First-principles data

| Formula | Symmetry | System | Method | Remark | Electron work function [eV] | experiment |
|---|---|---|---|---|---|---|
| Fe2P-type Pt2Ge | P-62m | (10-10) surface, 11.7 Å film | DFT (PBEsol) | - | 5.15 | - |
| graphite (C) | P6₃/mmc | ultrathin sheet, 4 layers thick | r2SCAN+rVV10 | doubtful | 4.36 | C (graphene, P63/mmc): work function = 4.6 eV (monolayer) |